DFT results

triclinic LiCrBO3 [P-1]; r2SCAN+U; magnetization M: 0.00 μ_B/atom
rhombohedral GaAlO3 [R-3]; AFQMC on the volume (against r2SCAN); volume correction ΔV/V from AFQMC: 0.6 %
hexagonal calcium zinc oxysulfide [P63mc]; an optimally tuned hybrid with spin-orbit coupling; calculated Eg: 4.92 eV; vs lab value: band gap 3.7 eV (experimental value quoted from Sambrook et al. 2007)
trigonal TaV3P4 [P-3m1]; r2SCAN meta-GGA; volumetric mass density: 6.81 g/cm³; cohesive energy: 5.33 eV/atom; Fermi-level density of states: 0.556 per eV per atom